Relaxed structures from a DFT study of interstitial Na in PbZrO3 (Pbam)

They can include metastable forms and reference structures, such as a clean host or a free molecule. Learned potentials proposed many of the starting structures, and made any amorphous part.

A periodic cell (NaO48Pb16Zr16, charge -1), relaxed in r2SCAN with forces of up to 0.12 eV/Å left:
81
Lattice="-5.9157 0 8.2202 5.9157 0 8.2202 0 11.8259 0" pbc="T T T"
O -0.066 8.904 1.725
O -0.111 5.852 1.837
O 0.189 2.812 2.018
Zr 1.522 4.394 2.133
O -0.2 11.673 2.263
O -1.428 1.506 4.12
Pb 1.233 1.45 4.117
Na -2.828 3.188 4.116
O 2.052 3.687 4.116
Pb -0.805 5.051 4.108
Pb 1.566 7.163 4.103
O -1.348 7.371 4.116
O 1.219 10.225 4.115
Pb -1.182 10.534 4.096
O 2.85 6.025 5.733
O -0.239 11.633 5.98
O 2.724 0.218 6.073
Zr 1.508 4.408 6.094
O -3.208 6.168 6.057
O -3.177 0.178 6.15
Zr -1.539 1.447 6.203
Zr 4.33 1.472 6.196
O 0.226 2.772 6.229
Zr -4.39 10.305 6.188
Zr 1.533 10.319 6.162
O -2.793 3.129 6.348
Zr -1.47 7.431 6.251
O 3.03 8.985 6.268
O 3.274 3.223 6.402
O -0.151 5.81 6.394
O -2.908 8.972 6.392
O -0.03 8.869 6.505
Pb -1.633 4.459 8.145
Pb -4.294 7.237 8.098
O -1.183 1.191 8.235
O 4.725 1.213 8.211
Pb -4.631 1.43 8.162
O 1.787 4.734 8.162
O 4.056 7.076 8.18
Pb -1.195 10.293 8.153
O -4.717 10.766 8.224
O 1.202 10.756 8.222
Pb 1.265 1.427 8.258
Pb 4.295 4.493 8.301
O -4.138 4.744 8.278
O -1.854 7.085 8.269
Pb 4.723 10.282 8.269
Pb 1.61 7.218 8.397
O -2.723 3.149 9.987
O -0.071 8.933 9.999
O 0.152 2.825 10.064
O 3.085 3.102 10.115
O -0.044 5.906 10.147
O 2.964 8.927 10.054
Zr 4.385 1.46 10.241
Zr 1.398 4.406 10.207
Zr 4.45 7.431 10.2
O -2.937 8.938 10.183
O 2.792 0.135 10.32
Zr -1.58 1.486 10.257
Zr -1.483 7.391 10.299
Zr -4.383 10.331 10.279
Zr 1.537 10.32 10.253
O -3.134 0.163 10.395
O 2.75 6.129 10.392
O -0.115 11.782 10.633
O -3.042 6.004 10.718
O -1.38 1.822 12.336
O 1.36 4.54 12.332
Pb 1.588 7.027 12.308
O -1.18 7.658 12.34
Pb -1.204 10.201 12.268
O 1.295 10.174 12.337
Pb 1.01 1.134 12.358
Pb -1.625 4.29 12.409
O -0.15 11.754 14.035
Zr -1.484 7.405 14.373
Zr 1.398 4.427 14.461
O -0.13 5.821 14.517
O 0.205 2.781 14.57
O -0.013 8.871 14.734

A periodic cell (NaO96Pb32Zr32, charge -1), relaxed in r2SCAN:
161
Lattice="0 11.8259 -8.2202 0 -11.8259 -8.2202 -11.8314 0 -8.2202" pbc="T T T"
O -8.942 0.104 -22.454
O -10.525 -1.795 -20.553
O -10.226 4.072 -20.554
Pb -10.63 1.489 -20.538
O -6.011 -0.046 -18.872
O -9.05 -5.698 -18.663
O -8.965 0.124 -18.647
O -11.823 5.908 -18.585
Zr -10.428 -7.37 -18.46
Zr -10.277 -1.458 -18.513
Zr -7.456 1.509 -18.499
Zr -10.367 4.445 -18.503
Zr -7.363 -4.385 -18.408
O -11.586 2.792 -18.288
O -5.656 2.772 -18.315
O -8.626 3.177 -18.303
O -11.659 -8.98 -18.215
O -8.914 -2.936 -18.21
O -6.013 -2.865 -18.165
Pb -10.581 -10.324 -16.475
Pb -7.583 -7.369 -16.536
Pb -10.103 -4.47 -16.539
O -10.656 -1.087 -16.452
O -4.704 -1.049 -16.457
O -1.175 1.141 -16.452
O -7.072 1.242 -16.452
O -10.031 4.798 -16.464
O -7.74 7.033 -16.505
O -10.032 -7.024 -16.422
O -7.739 -4.787 -16.384
Pb -7.086 -1.489 -16.404
Pb -10.58 1.501 -16.416
Pb -4.66 1.509 -16.446
Pb -7.577 4.46 -16.348
Pb -10.105 7.343 -16.336
O -3.086 -3.013 -14.671
O -6.01 -2.887 -14.722
O -11.668 2.853 -14.675
O -2.676 3.144 -14.69
O -8.924 8.879 -14.675
O -11.606 -9.015 -14.617
O -8.64 -8.663 -14.59
O -9 -3.03 -14.597
O -8.721 3.106 -14.57
O -6.005 5.864 -14.614
O -5.672 2.813 -14.482
Zr -7.358 7.445 -14.483
Zr -7.457 -10.316 -14.388
Zr -10.368 -7.386 -14.386
Zr -4.483 -7.375 -14.402
Zr -7.332 -4.423 -14.362
Zr -10.277 -1.485 -14.423
Zr -4.375 -1.453 -14.394
Zr -7.426 1.46 -14.402
Zr -1.504 1.47 -14.407
Zr -10.426 4.449 -14.425
Zr -4.37 4.425 -14.352
Zr -10.275 10.371 -14.377
O -11.794 -5.89 -14.295
O -8.939 0.066 -14.294
O -5.952 -5.954 -14.249
O -6.024 -0.108 -14.151
O -3.027 0.098 -14.233
O -9.041 6.121 -14.23
O -3.022 -5.837 -14.03
O -0.048 -0.022 -14.014
O -2.984 5.984 -13.99
O -8.892 -5.863 -13.938
Pb -10.073 -4.478 -12.352
Pb -4.759 -10.309 -12.333
O -7.244 -9.984 -12.332
O -4.274 -7.717 -12.332
Pb -7.676 -7.363 -12.328
Pb -1.776 -7.435 -12.318
Pb -4.132 -4.505 -12.345
O -1.611 -4.088 -12.334
O -7.461 -4.019 -12.335
O -4.626 -1.771 -12.333
O -10.525 -1.733 -12.333
Pb -1.121 -1.453 -12.345
Pb -7.095 -1.381 -12.342
Pb -10.775 1.242 -12.325
Pb -4.66 1.484 -12.325
O -7.257 1.622 -12.331
O -1.323 1.858 -12.334
Na -8.646 3.283 -12.331
O -3.862 3.721 -12.332
Pb -1.635 4.308 -12.307
O -10.465 4.453 -12.334
Pb -6.636 5.111 -12.339
Pb -10.134 7.066 -12.343
Pb -4.222 7.209 -12.338
O -7.243 7.426 -12.335
O -4.619 10.101 -12.335
Pb -7.027 10.454 -12.342
O -8.907 -5.852 -10.729
O -0.06 -0.031 -10.654
O -2.994 5.988 -10.68
O -3.032 -5.83 -10.637
O -6.04 -0.124 -10.511
O -3.042 -11.723 -10.39
O -5.973 -5.968 -10.424
O -8.956 0.078 -10.367
O -3.049 0.119 -10.435
Zr -1.55 -10.346 -10.268
Zr -4.489 -7.369 -10.264
O -0.081 -5.933 -10.317
Zr -7.34 -4.421 -10.308
Zr -1.441 -4.416 -10.27
Zr -4.376 -1.456 -10.277
Zr -7.432 1.455 -10.265
Zr -1.506 1.465 -10.258
Zr -4.378 4.428 -10.316
Zr -1.404 7.386 -10.292
Zr -4.364 10.354 -10.288
Zr -10.279 -1.494 -10.243
O -5.659 2.797 -10.189
O -2.709 -8.654 -10.094
O -8.977 -3.011 -10.061
O -8.711 3.112 -10.093
O -6.019 5.852 -10.054
O -3.072 -3.001 -9.987
O -0.117 -2.856 -10.008
O -2.647 3.169 -9.998
O -3.058 8.825 -9.984
O -0.172 9.032 -10.024
O -5.998 -2.9 -9.939
Pb -1.667 -7.404 -8.269
Pb -7.087 -1.49 -8.278
O -4.108 -7.099 -8.212
O -1.767 -4.777 -8.213
Pb -4.178 -4.377 -8.204
Pb -1.22 -1.556 -8.233
O -10.659 -1.087 -8.214
O -4.702 -1.046 -8.213
O -1.176 1.147 -8.217
O -7.07 1.243 -8.216
Pb -4.662 1.507 -8.22
Pb -1.665 4.424 -8.173
O -4.105 4.724 -8.239
O -1.771 7.051 -8.234
Pb -4.177 7.443 -8.242
Pb -1.221 10.275 -8.214
O -3.055 -3 -6.464
O -6.014 -2.86 -6.505
O -0.179 -2.784 -6.415
O -5.665 2.779 -6.351
O -2.722 3.157 -6.36
O -0.13 8.983 -6.429
Zr -1.403 -4.443 -6.155
Zr -4.36 -1.468 -6.163
Zr -1.548 1.484 -6.175
Zr -1.439 7.407 -6.176
O -3.029 0.094 -6.053
O -0.058 5.916 -6.135
O -5.997 -0.039 -5.794
O -0.023 0.027 -5.777
O -1.394 -4.071 -4.113
Pb -1.145 -1.584 -4.125
O -1.331 1.869 -4.112
O -0.031 0.023 -2.451

A periodic cell (NaO48Pb16Zr16, atomic moments summing to 0.6 μB), relaxed in r2SCAN:
81
Lattice="-5.9157 0 8.2202 5.9157 0 8.2202 0 11.8259 0" pbc="T T T"
O 0.137 2.834 1.767
O 0.081 5.988 1.949
O -0.239 9.036 1.854
Zr 1.463 4.407 2.031
O 0.05 0.024 2.444
Pb 1.128 1.442 4.129
O -1.317 1.716 4.137
Pb -2.049 4.008 4.118
O 1.486 4.199 4.125
Na -0.047 5.88 4.12
O -1.494 7.633 4.126
Pb 2.018 7.704 4.14
O 1.312 10.01 4.131
Pb -1.148 10.239 4.162
O 0.057 0.019 5.812
O -2.939 5.862 5.819
O 3.061 5.823 5.887
O -2.916 11.737 6.047
O 3.002 11.773 6.043
Zr -1.529 1.388 6.236
Zr 4.378 1.463 6.18
Zr 1.469 4.405 6.22
Zr -1.478 7.384 6.231
Zr -4.386 10.304 6.178
Zr 1.532 10.372 6.223
O 0.084 5.986 6.294
O -3.183 8.676 6.286
O 2.741 8.695 6.263
O -0.246 9.048 6.383
O 0.142 2.832 6.488
O -2.836 2.972 6.502
O 3.077 3.013 6.452
O 4.72 1.054 8.227
Pb -4.69 1.546 8.223
Pb -1.72 4.37 8.226
O -4.115 4.793 8.21
O -1.861 7.144 8.239
O 4.061 7.097 8.237
Pb 1.621 7.292 8.19
Pb 4.673 10.284 8.23
O -4.746 10.641 8.228
O 1.166 10.641 8.248
O -1.172 1.027 8.259
Pb 1.212 1.539 8.272
Pb 4.199 4.39 8.293
O 1.819 4.787 8.258
Pb -4.307 7.271 8.287
Pb -1.247 10.28 8.251
O 0.099 2.874 9.944
O -2.848 3.004 10.006
O 3.073 3.004 10.09
O 2.739 8.681 10.148
O -0.248 9.059 10.077
O 0.09 6.034 10.153
O -3.179 8.699 10.226
Zr -1.543 1.448 10.308
Zr 4.383 1.383 10.258
Zr 1.383 4.452 10.315
Zr -1.426 7.36 10.252
Zr 4.429 7.393 10.252
Zr 1.526 10.304 10.305
Zr -4.397 10.364 10.26
O 2.985 11.75 10.427
O -2.928 11.776 10.431
O -2.852 5.819 10.577
O 0.055 0.056 10.691
O 2.976 5.846 10.666
O -1.317 1.853 12.348
O 0.911 4.427 12.332
O 1.273 9.992 12.348
Pb 1.132 1.389 12.356
Pb -1.734 4.473 12.351
Pb 1.8 7.262 12.371
O -1.55 7.658 12.351
Pb -1.138 10.318 12.365
O 0.052 0.044 14.002
Zr 1.424 4.421 14.359
Zr -1.412 7.341 14.448
O 0.105 6.017 14.508
O -0.249 9.054 14.619
O 0.127 2.851 14.724

A periodic cell (NaO48Pb16Zr16, atomic moments summing to 0.6 μB), relaxed in r2SCAN with forces of up to 0.23 eV/Å left:
81
Lattice="-5.9157 0 8.2202 5.9157 0 8.2202 0 11.8259 0" pbc="T T T"
O -0.126 8.961 1.759
O 0.158 2.855 2.033
Zr -1.398 7.39 2.061
O 0.037 5.936 2.198
O -0.116 11.734 2.3
O -1.501 1.651 4.098
Pb 0.91 1.838 4.099
O 1.697 4.107 4.097
Pb -1.82 4.443 4.082
Pb 1.861 7.369 4.108
O -1.595 7.77 4.1
O 1.46 10.137 4.101
Pb -1.195 10.413 4.102
O -2.929 5.931 5.744
O 2.992 5.892 5.776
O -0.107 11.741 5.903
O 0.059 5.955 6.003
Zr -1.393 7.388 6.139
Zr -4.383 10.345 6.113
Zr -1.53 1.45 6.212
O 0.147 2.866 6.16
Zr 1.448 4.466 6.192
Zr 1.504 10.316 6.196
O 2.889 0.06 6.29
O -3.085 0.143 6.369
O -2.768 3.107 6.443
O 3.144 3.097 6.447
O 2.786 8.714 6.403
O -3.106 8.771 6.393
O -0.134 8.972 6.438
O -1.096 1.202 8.219
O 4.818 1.196 8.2
Pb -4.508 1.325 8.223
Pb 1.406 1.327 8.186
Pb -1.729 4.363 8.198
Pb 4.188 4.359 8.211
O -4.125 4.811 8.2
O 1.789 4.808 8.218
O -1.775 7.019 8.19
O 4.142 7.017 8.227
Pb -4.174 7.439 8.172
Pb 1.743 7.434 8.246
Pb -1.238 10.345 8.219
Pb 4.68 10.342 8.198
O -4.77 10.698 8.174
O 1.146 10.698 8.245
O -2.756 3.113 9.982
O 3.165 3.123 9.988
O -3.12 8.728 10.011
O 2.824 8.784 10.014
O -0.142 8.963 10.026
O -3.039 0.072 10.132
O 2.811 0.163 10.058
O 0.158 2.847 10.13
Zr 4.387 1.447 10.203
Zr -1.454 1.496 10.248
Zr -4.471 4.47 10.223
Zr -1.414 7.327 10.221
Zr -4.414 10.314 10.224
Zr 1.434 4.394 10.273
Zr 1.533 10.338 10.303
O 0.045 5.918 10.39
O -2.937 5.903 10.643
O 2.973 5.94 10.674
O -0.001 11.813 10.665
Pb 1.321 1.221 12.305
O -1.611 1.749 12.319
O 1.702 4.133 12.318
Pb -1.794 4.374 12.303
Pb 1.83 7.251 12.332
O -1.591 7.655 12.319
Pb -0.908 9.945 12.32
O 2.09 10.608 12.318
Na -2.955 11.813 12.323
O 0.008 11.822 13.973
O 0.072 5.941 14.245
Zr -1.452 1.497 14.389
Zr 1.438 4.39 14.362
Zr -1.41 7.324 14.416
O 0.139 2.866 14.52
O -0.148 8.969 14.614

A periodic cell (NaO48Pb16Zr16, charge +1), relaxed in r2SCAN with forces of up to 0.22 eV/Å left:
81
Lattice="-5.9157 0 8.2202 5.9157 0 8.2202 0 11.8259 0" pbc="T T T"
O -0.144 8.96 1.78
O 0.183 2.833 1.944
Zr 1.434 4.521 2.103
Zr -1.428 7.388 2.055
Zr 1.488 10.335 2.116
O -0.082 5.857 2.24
O -0.054 11.798 2.415
Pb 1.185 1.5 3.952
Pb -1.774 4.398 3.951
O -1.336 1.859 4.087
O 1.644 4.082 4.119
O -1.65 7.753 4.101
O 1.315 9.973 4.127
Pb 1.783 7.413 4.24
Pb -1.18 10.356 4.221
O 0.015 0.01 5.807
O 2.962 5.911 5.814
O -2.97 5.928 5.886
O -2.962 0.005 6.004
O 0.046 5.94 5.981
O 2.971 11.812 6.012
Zr -1.487 1.498 6.091
Zr -1.426 7.311 6.116
Zr 4.352 1.457 6.163
Zr 1.416 4.441 6.167
Zr 1.554 10.379 6.166
O 3.139 3.112 6.347
O -0.157 8.967 6.316
O 0.153 2.857 6.432
O -2.804 3.057 6.387
O 2.757 8.711 6.367
O -3.137 8.76 6.369
Na -2.96 0.009 8.218
O -1.232 1.295 8.22
O 4.691 1.306 8.218
Pb 1.143 1.502 8.211
Pb -4.833 1.968 8.207
Pb -1.765 4.221 8.21
Pb 4.142 4.406 8.204
O -4.281 4.492 8.218
O 1.784 4.76 8.218
O 4.145 7.046 8.218
O -1.666 7.31 8.217
Pb 1.776 7.433 8.233
Pb -4.116 7.589 8.233
Pb -1.075 9.873 8.232
Pb 4.765 10.292 8.233
O -4.692 10.555 8.215
O 1.214 10.587 8.218
O 0.195 2.817 10.023
O -3.099 8.797 10.045
O 2.813 8.763 10.038
O -2.768 3.092 10.073
O 3.186 3.156 10.1
O -0.114 8.926 10.093
Zr 4.351 1.449 10.27
Zr -1.486 1.489 10.337
Zr 1.411 4.447 10.267
Zr -1.431 7.316 10.333
Zr 1.553 10.371 10.278
O -2.998 0.04 10.432
O 2.912 0.043 10.418
O -0.017 5.881 10.456
O -3.003 5.955 10.54
O 2.92 5.949 10.622
O -0.012 11.811 10.64
O -1.337 1.86 12.346
O 1.644 4.081 12.312
Pb 1.789 7.408 12.274
O -1.649 7.751 12.34
O 1.318 9.967 12.311
Pb -1.179 10.359 12.275
Pb 1.183 1.5 12.429
Pb -1.782 4.392 12.424
O -0.028 11.821 14.005
O -0.016 5.917 14.189
Zr 1.44 4.512 14.321
Zr 1.489 10.341 14.327
Zr -1.421 7.379 14.388
O 0.151 2.863 14.506
O -0.19 9.003 14.634

A periodic cell (NaO96Pb32Zr32, charge +1), relaxed in r2SCAN:
161
Lattice="0 11.8259 -8.2202 0 -11.8259 -8.2202 -11.8314 0 -8.2202" pbc="T T T"
O -8.842 0.008 -22.432
O -11.804 0.012 -22.234
O -10.489 -1.837 -20.551
O -10.2 4.078 -20.557
Pb -10.624 1.461 -20.513
O -11.826 0.01 -18.895
O -5.943 0.006 -18.882
O -11.812 -5.893 -18.661
O -8.904 0.025 -18.682
Zr -10.393 -7.367 -18.511
Zr -10.297 -1.474 -18.49
Zr -7.484 1.475 -18.533
Zr -10.413 4.447 -18.511
O -11.639 -8.983 -18.254
O -6.108 -2.809 -18.26
O -5.785 2.898 -18.313
O -8.707 3.104 -18.275
O -9.063 -3.087 -18.25
O -11.643 2.823 -18.235
Pb -10.651 -10.285 -16.45
Pb -7.658 -7.42 -16.451
Pb -10.598 1.541 -16.451
Pb -4.888 1.916 -16.45
Pb -7.693 4.42 -16.453
O -10.045 -7.023 -16.447
O -7.695 -4.769 -16.447
Pb -10.077 -4.389 -16.447
Pb -7.078 -1.522 -16.447
O -4.692 -1.253 -16.448
O -10.657 -1.123 -16.448
Na -2.96 0.022 -16.446
O -7.139 1.247 -16.447
O -10.057 4.791 -16.447
O -7.682 7.044 -16.448
Pb -10.049 7.441 -16.447
O -8.677 -8.716 -14.652
O -11.629 2.815 -14.656
O -11.628 -8.992 -14.634
O -9.052 -3.076 -14.649
O -3.156 -3.091 -14.56
O -6.1 -2.816 -14.638
O -5.77 2.882 -14.568
O -8.695 3.115 -14.613
O -9.021 8.758 -14.638
O -2.738 3.126 -14.549
Zr -7.438 -10.329 -14.405
Zr -10.393 -7.364 -14.387
Zr -4.498 -7.349 -14.404
Zr -7.344 -4.437 -14.384
Zr -10.3 -1.475 -14.405
Zr -7.487 1.474 -14.369
Zr -10.413 4.449 -14.387
Zr -7.327 7.407 -14.387
Zr -10.254 10.377 -14.361
Zr -4.414 -1.476 -14.328
Zr -1.488 1.497 -14.328
Zr -4.477 4.514 -14.346
O -11.829 -5.909 -14.229
O -5.923 -5.904 -14.232
O -8.914 0.034 -14.211
O -2.964 0.023 -14.246
O -5.916 5.937 -14.205
O -8.875 -5.896 -14.002
O -2.953 -5.905 -14.042
O -5.948 0.001 -14.013
O -8.879 5.934 -14.026
O -2.968 5.944 -14.038
O -4.271 -7.738 -12.358
Pb -1.786 -7.408 -12.353
Pb -10.626 1.457 -12.387
Pb -4.767 1.509 -12.359
Pb -7.704 4.469 -12.373
O -4.607 9.972 -12.364
Pb -7.112 10.393 -12.37
Pb -4.764 -10.321 -12.342
O -7.252 -9.966 -12.346
Pb -7.703 -7.358 -12.316
Pb -10.031 -4.447 -12.315
Pb -4.122 -4.399 -12.336
O -7.542 -4.054 -12.335
O -1.637 -4.063 -12.319
O -4.609 -1.852 -12.312
O -10.492 -1.837 -12.343
Pb -1.149 -1.465 -12.307
Pb -7.113 -1.428 -12.295
O -7.252 1.858 -12.332
O -1.301 1.878 -12.31
O -10.199 4.079 -12.339
O -4.27 4.084 -12.318
Pb -1.781 4.421 -12.348
Pb -10.031 7.375 -12.345
Pb -4.12 7.427 -12.314
O -7.541 7.772 -12.34
O -11.799 0.016 -10.659
O -5.912 0.015 -10.671
O -8.866 5.923 -10.672
O -8.869 -5.903 -10.649
O -2.964 -5.883 -10.631
O -2.943 5.91 -10.629
O -5.904 -5.878 -10.469
O -8.833 0 -10.463
O -2.941 0 -10.453
O -0.007 5.903 -10.466
O -5.908 5.934 -10.44
Zr -4.474 -7.315 -10.333
Zr -1.408 -4.453 -10.271
Zr -7.328 -4.42 -10.288
Zr -10.253 -1.446 -10.312
Zr -4.381 -1.438 -10.268
Zr -7.436 1.5 -10.276
Zr -1.53 1.468 -10.267
Zr -4.496 4.472 -10.274
Zr -1.43 7.344 -10.325
Zr -7.342 7.387 -10.29
Zr -4.415 10.355 -10.347
O -2.75 -8.709 -10.118
O -0.206 -2.79 -10.052
O -3.167 8.727 -10.12
O -0.122 8.952 -10.073
O -9.032 -3.076 -10.044
O -3.15 -3.073 -10.004
O -6.096 -2.802 -10.005
O -5.719 2.831 -10.039
O -8.688 3.102 -10.018
O -2.763 3.094 -10.009
O -1.215 -10.546 -8.227
Pb -1.749 -7.518 -8.229
O -4.197 -7.233 -8.226
O -1.765 -4.781 -8.227
Pb -4.154 -4.334 -8.231
Pb -7.142 -1.513 -8.225
Pb -1.234 -1.535 -8.228
O -10.601 -1.2 -8.228
O -4.733 -1.092 -8.227
O -1.173 1.126 -8.226
O -7.081 1.152 -8.228
Pb -4.685 1.555 -8.231
Pb -1.755 4.367 -8.227
O -4.14 4.787 -8.226
O -1.732 7.22 -8.228
Pb -4.156 7.526 -8.227
Pb -1.009 9.966 -8.225
O -3.14 -3.065 -6.457
O -6.087 -2.808 -6.451
O -0.195 -2.801 -6.406
O -5.702 2.818 -6.405
O -2.743 3.112 -6.426
O -0.11 8.942 -6.388
Zr -1.411 -4.449 -6.183
Zr -4.38 -1.441 -6.187
Zr -1.527 1.464 -6.187
Zr -1.431 7.347 -6.128
O -2.958 0.018 -6
O -0.024 5.887 -5.989
O -5.917 0.009 -5.779
O -0.001 0.005 -5.778
O -1.638 -4.063 -4.135
Pb -1.145 -1.472 -4.127
O -1.299 1.881 -4.144
O -2.955 0.014 -2.205
Zr -1.489 1.499 -2.128

A periodic cell (NaO48Pb16Zr16, charge +1), relaxed in HSE06:
81
Lattice="-5.9157 0 8.2202 5.9157 0 8.2202 0 11.8259 0" pbc="T T T"
O -0.172 9.012 1.839
O 0.188 2.849 1.912
Zr 1.412 4.516 2.027
Zr -1.414 7.415 2.064
O -0.001 5.947 2.17
O -0.024 0.007 2.37
Na 2.952 0.012 4.108
O -1.365 1.832 4.108
Pb 0.915 1.844 4.107
O 1.611 4.159 4.108
Pb -1.852 4.518 4.103
Pb 1.853 7.433 4.113
O -1.65 7.721 4.109
O 1.44 10.146 4.109
Pb -1.085 10.464 4.11
O -0.021 0.008 5.848
O -2.953 5.915 5.796
O 2.962 5.917 5.784
O -2.957 0.003 6.004
O 0.007 5.953 6.047
Zr -1.573 1.463 6.173
Zr 4.42 1.499 6.221
Zr 1.412 4.514 6.19
Zr -1.413 7.414 6.154
Zr 1.494 10.344 6.222
Zr -4.351 10.378 6.173
O 2.959 0.005 6.266
O 0.185 2.851 6.306
O -2.797 3.079 6.428
O 3.137 3.098 6.403
O 2.764 8.734 6.394
O -3.138 8.75 6.413
O -0.175 9.014 6.375
Pb 1.213 1.528 8.12
Pb 4.698 10.317 8.135
O -1.159 1.191 8.183
Pb -1.789 4.374 8.193
Pb 4.127 4.371 8.24
O -4.143 4.77 8.215
O 1.774 4.769 8.221
O -1.779 7.083 8.214
O 4.136 7.081 8.223
Pb -4.134 7.468 8.197
Pb 1.781 7.465 8.244
O -4.762 10.646 8.182
O 4.756 1.191 8.255
Pb -4.703 1.53 8.313
Pb -1.218 10.317 8.308
O 1.153 10.646 8.254
O -2.777 3.102 10.033
O 3.124 3.085 10.014
O -3.147 8.74 10.041
O 2.783 8.755 10.02
O 0.162 2.837 10.052
O -0.196 8.998 10.132
O -2.959 0.008 10.171
Zr -1.497 1.5 10.216
Zr -1.416 7.331 10.247
Zr -4.421 10.345 10.216
Zr 4.342 1.462 10.263
Zr 1.407 4.429 10.283
Zr 1.565 10.378 10.264
O 2.956 0.006 10.432
O -0.002 5.899 10.387
O 0.022 0.015 10.595
O 2.957 5.92 10.641
O -2.959 5.921 10.653
Pb 1.084 1.372 12.328
O -1.449 1.7 12.329
O 1.643 4.122 12.328
Pb -1.857 4.413 12.325
Pb 1.848 7.335 12.333
O -1.613 7.684 12.329
Pb -0.927 10.002 12.33
O 1.355 10.007 12.329
O 0.024 0.017 14.061
O 0.003 5.904 14.27
Zr 1.409 4.429 14.373
Zr -1.415 7.33 14.411
O -0.199 9.001 14.525
O 0.16 2.839 14.605

A periodic cell (NaO48Pb16Zr16, net moment 1 μB), relaxed in HSE06:
81
Lattice="-5.9157 0 8.2202 5.9157 0 8.2202 0 11.8259 0" pbc="T T T"
O -0.153 8.951 1.799
Zr 1.468 4.5 2.043
Zr -1.404 7.364 2.055
Zr 1.505 10.327 2.114
O 0.173 2.797 2.229
O -0.006 5.88 2.181
O -0.122 11.757 2.384
Pb -1.772 4.37 3.915
Pb 1.392 1.591 3.972
O -1.751 1.77 4.113
O 1.749 4.095 4.095
Pb 1.857 7.376 4.143
O -1.598 7.714 4.089
O 1.277 10.007 4.137
Pb -1.146 10.373 4.201
O -2.934 5.912 5.785
O 2.96 5.926 5.838
O -0.061 11.793 5.803
O -3.006 0 6.035
O 0.045 5.917 5.995
O 2.868 0.055 6.137
Zr 4.363 1.429 6.126
Zr -1.47 1.482 6.099
Zr -1.405 7.305 6.116
O 0.179 2.799 6.191
Zr 1.414 4.43 6.161
Zr 1.54 10.364 6.163
O 3.167 3.145 6.34
O -3.154 8.722 6.253
O 2.791 8.763 6.395
O -0.15 8.95 6.377
O -2.831 3.048 6.501
Na -3.051 0.129 8.217
O -1.178 1.285 8.219
Pb 1.181 1.404 8.23
O 4.621 1.508 8.22
Pb -4.953 2.096 8.222
Pb -1.771 4.269 8.216
Pb 4.133 4.285 8.214
O 1.695 4.638 8.216
O -3.992 4.991 8.215
O 4.171 7.112 8.216
O -1.712 7.29 8.214
Pb 1.837 7.442 8.233
Pb -4.113 7.535 8.226
Pb -1.101 9.92 8.23
Pb 4.811 10.225 8.236
O -4.642 10.461 8.216
O 1.149 10.653 8.215
O -2.811 3.066 9.944
O 2.826 8.798 10.016
O -0.114 8.914 10.031
O 3.19 3.169 10.096
O 0.211 2.768 10.239
O -3.123 8.751 10.165
O 2.826 0.09 10.288
Zr 4.36 1.422 10.313
Zr -1.47 1.475 10.338
Zr 1.412 4.439 10.273
Zr -1.413 7.308 10.325
Zr 1.537 10.36 10.276
O -3.035 0.029 10.402
O 0.001 5.877 10.431
O -2.959 5.93 10.643
O 2.933 5.946 10.584
O -0.087 11.765 10.619
O -1.729 1.77 12.322
O 1.748 4.092 12.335
O -1.593 7.714 12.346
O 1.279 10.005 12.297
Pb -1.145 10.382 12.28
Pb 1.855 7.383 12.351
Pb 1.387 1.603 12.454
Pb -1.781 4.373 12.493
O -0.099 11.776 14.037
O 0.161 2.821 14.229
O 0.031 5.915 14.247
Zr 1.503 10.332 14.328
Zr 1.475 4.501 14.389
Zr -1.398 7.365 14.387
O -0.18 8.979 14.623

A periodic cell (NaO48Pb16Zr16, charge -1), relaxed in HSE06:
81
Lattice="-5.9157 0 8.2202 5.9157 0 8.2202 0 11.8259 0" pbc="T T T"
O -0.158 8.948 1.811
Zr -1.411 7.36 2.05
O -0.008 5.874 2.112
Zr 1.511 10.331 2.118
O 0.162 2.771 2.289
O -0.145 11.726 2.378
Pb 1.373 1.664 3.995
Pb -1.808 4.349 3.962
O -1.757 1.745 4.125
O 1.736 4.106 4.059
Pb 1.855 7.339 4.102
O -1.592 7.696 4.082
O 1.278 10.008 4.14
Pb -1.144 10.367 4.202
O -2.943 5.924 5.776
O 2.939 5.934 5.836
O -0.068 11.777 5.817
O 0.029 5.903 5.998
O -2.983 11.798 6.043
Zr 4.376 1.43 6.119
Zr -1.471 1.465 6.11
Zr -1.402 7.306 6.118
O 2.872 0.052 6.179
O 0.184 2.781 6.157
Zr 1.425 4.425 6.163
O -3.146 8.72 6.223
Zr 1.545 10.362 6.16
O 3.168 3.154 6.276
Zr -4.453 4.486 6.266
O 2.795 8.769 6.417
O -0.15 8.953 6.375
O -2.813 3.06 6.518
Na -3.115 0.176 8.217
O -1.164 1.27 8.218
Pb 1.21 1.393 8.23
O 4.549 1.645 8.219
Pb -4.969 2.176 8.221
Pb 4.231 4.235 8.219
Pb -1.699 4.291 8.219
O 1.588 4.565 8.217
O -3.812 5.159 8.218
O 4.163 7.131 8.217
O -1.691 7.321 8.215
Pb 1.842 7.446 8.234
Pb -4.116 7.541 8.221
Pb -1.106 9.937 8.227
Pb 4.83 10.215 8.235
O -4.629 10.424 8.216
O 1.138 10.658 8.215
O -2.798 3.074 9.924
O 2.824 8.797 9.998
O -0.118 8.923 10.035
O 2.84 0.08 10.243
O 3.191 3.177 10.156
Zr -4.458 4.485 10.172
O -3.119 8.745 10.196
Zr 4.374 1.423 10.319
Zr -1.472 1.459 10.325
O 0.211 2.756 10.273
Zr 1.423 4.435 10.273
Zr -1.41 7.31 10.325
Zr 1.541 10.36 10.279
O -0.009 5.869 10.426
O -3.007 11.823 10.394
O 2.915 5.953 10.58
O -0.088 11.754 10.606
O -2.962 5.938 10.66
O -1.743 1.739 12.308
O 1.281 10.004 12.293
Pb -1.143 10.378 12.273
Pb 1.363 1.677 12.437
O 1.736 4.105 12.373
Pb 1.852 7.348 12.385
O -1.585 7.698 12.355
Pb -1.814 4.355 12.455
O -0.126 11.741 14.042
O 0.15 2.789 14.155
O 0.021 5.901 14.321
Zr 1.509 10.337 14.324
Zr -1.407 7.361 14.393
O -0.178 8.968 14.613
